Ta2VMo3 (space group P4/mmm, no. 123), (101) surface, d_slab = 6.0 Å by HSEsol (remark: doubtful: it includes the strain energy of another functional's geometry) => surface energy 3.58 J/m^2
MnRhNiGa (space group F-43m, no. 216), (110) surface, d_slab = 8.3 Å by r2SCAN+rVV10 => electron work function 4.69 eV
NaNiO2 (space group P2_1/c, no. 14) by HSEsol => net magnetization 0.25 μB per atom
Ba2MnO3 (space group C2/c, no. 15) by HSE06 (remark: not the ground state) => formation energy per atom -2.38 eV/atom
β-Mg2SiO4, bismuth replacing silicon, 1-in-4 replacement by r2SCAN-L (remark: doubtful: it includes the strain energy of another functional's geometry) => substitution energy E_sub 6.90 eV
LaGa3 (space group C2/m, no. 12), zinc replacing gallium (site 3 of 3), 1-in-24 replacement by SevenNet-l3i5 (machine-learned potential) => substitution energy E_sub 0.09 eV
Ba2IrO4 (space group I4/mmm), C substituting for O (next to 1 Ir), 1 in 20 by PBEsol => density of states within about 0.4 eV of the Fermi energy 0.453 states/eV per atom
Sr3Pd2As3 (space group P2_1/m, no. 11), neutral strontium vacancy (9-fold site), supercell size: 32 atoms, reference: pure elements by r²SCAN => ΔEf 3.70 eV
AgS2 (space group Pa-3, no. 205), neutral sulfur vacancy, 24-atom simulation cell, S-rich chemical potentials by LDA => ΔEf 1.56 eV
Pt5Au4 (space group I4/mmm, no. 139), (110) surface, d_slab = 12.0 Å by HSE06 => electron work function 5.51 eV
Al5AsTe3Se (space group Imm2, no. 44) by PET-OMAD-S (machine-learned potential) => bulk elastic modulus 58 GPa
Mg3Ag3Zn2 (space group Immm, no. 71), (100) surface, d_slab = 5.0 Å by HSEsol => density of states within about 0.2 eV of the Fermi energy 0.401 states/eV per atom
IrPdPtAgO6 (space group R3, no. 146) by HISS+SOC => mixing energy relative to IrPt2AgO6 and IrPd2AgO6 in the R3 structure 27.01 meV atom⁻¹
X1-Lu2SiO5, hafnium replacing lutetium (site 2 of 2), 1-in-8 replacement by HSE06 => calculated widest band gap in the vicinity of the Fermi level 4.750 eV, calculated HOMO-LUMO gap 1.426 eV, net magnetic moment of the simulation cell (spin only) 1 μ_B [measured: undoped Lu2SiO5 (C2/c): optical gap = 6.6 eV (8 K)]
KBS2 (space group R-3c), (11-20) surface, 7.8 Å film by PBEsol => EA 1.62 eV
Co4Ni (space group C2/m), (100) surface, 10.6 Å film by PBEsol+SOC => surface energy 2.83 J/m^2
Mg3Ga (space group R-3m, no. 166) by PET-OMAD-S (machine-learned potential) (remark: without LO-TO splitting) => highest Γ-point phonon frequency 323 cm^-1
Co2Cu2Ag3Al (space group P4mm, no. 99) by EAM (force field) (remark: doubtful: it relaxed to a cell whose proportions differ from the given one's by over 8%) => bulk elastic modulus 128 GPa
MgCuP (space group P63mc), (10-10) surface, 10.2 Å film by PET-OMat-S (machine-learned potential) => surface energy 0.86 J/m^2
Hf4ZnC2Sb (space group P-6m2), neutral Hf vacancy (site 1 of 2), 32-atom cell, from the pure elements by SevenNet-0 (machine-learned potential) => ΔEf 3.49 eV
RuCoRh (space group Pmm2, no. 25) by MACE-MPA-0 (machine-learned potential) => mean atomic volume 13.2 Å³ per atom
CeNi9Si2 (space group I4_1/amd, no. 141), neutral nickel vacancy (12-fold site), supercell size: 24 atoms, reference: pure elements by r2SCAN+rVV10 (remark: doubtful: it includes the strain energy of another functional's geometry) => ΔEf 1.84 eV
Zr2ZnN (space group Cmcm), (100) surface, 4.9 Å film by HSE06 => calculated bandgap energy 0.00 eV
Ca2MnSbO6 (space group P21/m) by HISS (remark: not the ground state) => calculated widest band gap in the vicinity of the Fermi level 3.144 eV, calculated HOMO-LUMO gap 3.144 eV, maximum local spin moment 3.538 μ_B
SrMgRh4 (space group F-43m) by MS2 => density of states within about 0.4 eV of the Fermi energy 0.923 states/eV per atom
CsTiTeSe (space group Cc, no. 9) by r²SCAN => bulk elastic modulus 13 GPa
HgGeSe (space group P3m1, no. 156), gallium replacing mercury, 25% Ga doping by PBEsol => lattice parameter a 3.840 Å, cell length c 5.302 Å, average distance from the dopant site to its 6 nearest neighbors 2.877 Å, volume change per atom -3.353 %
Au4In (space group C2/m, no. 12) by HSE06 => density of states within about 0.4 eV of the Fermi energy 0.241 states/eV per atom
HfZr2N (space group Immm) by OFR2 => calculated bandgap energy 0.00 eV
Fe2IrCo5 (space group I4/mmm, no. 139), neutral cobalt-on-iron antisite defect, 32-atom host supercell by PBEsol+DMFT => largest long-lived d-shell local moment in the paramagnetic state 2.440 μ_B, largest instantaneous d-shell magnetic moment 2.706 μ_B
chalcopyrite CdGeAs2, indium replacing germanium, 1-in-8 replacement by r2SCAN+D3(BJ) (remark: doubtful: it includes the strain energy of another functional's geometry) => substitution energy E_sub 0.16 eV
TaNbW6 (space group Cmmm), neutral Nb-on-Ta antisite, 32-atom cell by r²SCAN => density of states within about 0.4 eV of the Fermi energy 0.397 states/eV per atom